Calculated properties

Compound, Symmetry, Theory, Result, lab value
monoclinic In2Li2Se6Si, No. 9, r²SCAN+D3, volume 25.1 Å³ per atom, "volume = 25.07 Å³/atom (296 K, diffraction)"
monoclinic Bi2CdS4, No. 12, RPBE, lattice constant a 13.628 Å; lattice constant b 4.089 Å; lattice constant c 15.852 Å; cell angle β 115.85 degrees, "a = 13.12, b = 3.986, c = 14.623 Å (single crystal, 296.2 K, single-crystal X-ray diffraction, on the paper's own axes)"